Simulation summary

[HSE06@PBE] monoclinic ordered Sn0.5Si0.5O2 (P2_1, monoclinic), pressure: 7.5 GPa: calculated minimum direct energy gap = 4.690 eV
[revPBE] SnSb2S2Te2, 2D slab, +1% in-plane biaxial strain (remark: doubtful): electron affinity χ = 4.82 eV
[PBE] rhombohedral ScBi3O6 (R3, rhombohedral): calculated minimum direct energy gap = 2.385 eV
[HSE06] PbZnS2 (P-6m2): calculated minimum direct energy gap = 1.817 eV
[PBEsol] hexagonal AuInO2 (P6_3/mmc, hexagonal), +2.4% axial strain along [11-20] at fixed cross-section (remark: doubtful): near-Fermi-level density of states (DOS, window half-width ≈ 0.2 eV) = 0.071 states/eV per atom
[PBEsol] alpha-AlF3 (R-3c): theoretical density = 3.155 g/cm³, mean nearest-neighbor separation = 1.817 Å, unit-cell edge length a = 4.934 Å, cell parameter along the c axis = 12.58 Å, mean bond length between the Al site and its 6 nearest neighbours = 1.817 Å [experimental value: density 3.1 g/cm³ (trigonal), a = 4.931, c = 12.446 Å (powder X-ray diffraction)]
[r²SCAN+SOC] cubic NaTaO3 (Pm-3m, cubic), +4.5% shear, axes [110] and [001]: energy difference ΔE with respect to the unstrained lattice = 6.636 meV/atom, tangential stress = 3.860 GPa
[PET-OMAD-S (machine-learned potential)] trigonal Ga2InP2Sb (P3m1, trigonal): elastic modulus C44 = 25.05 GPa, polycrystalline Poisson's ratio ν (Hill average) = 0.296, Vickers hardness (empirical model) = 4.426 GPa, longitudinal wave velocity of the polycrystalline aggregate = 4.524 km s⁻¹, transverse sound velocity vt of the polycrystalline aggregate = 2.435 km s⁻¹, Debye characteristic temperature from elastic data = 278.6 K
[PBEsol] trigonal GeSi5C6 (P31m, trigonal) (remark: without LO-TO splitting): highest phonon wavenumber at q = 0 (without LO–TO splitting) = 839 1/cm
[r2SCAN] MnP-type FeAs (Pnma), -1.2% biaxial strain in the (010) plane: total magnetic moment per atom = 0.00 μ_B/atom
[PBEsol] cubic WO3 (Pm-3m, cubic), (001) in-plane biaxial strain of +2% (remark: doubtful): minimum optical phonon frequency ω_min at the Γ point (imaginary modes negative) = -349.3 1/cm
[r2SCAN] orthorhombic Ba3HfTi2O9 (Pmm2, orthorhombic), under uniaxial strain of -0.8% in the [010] direction: effective mass of electrons = 0.89 mₑ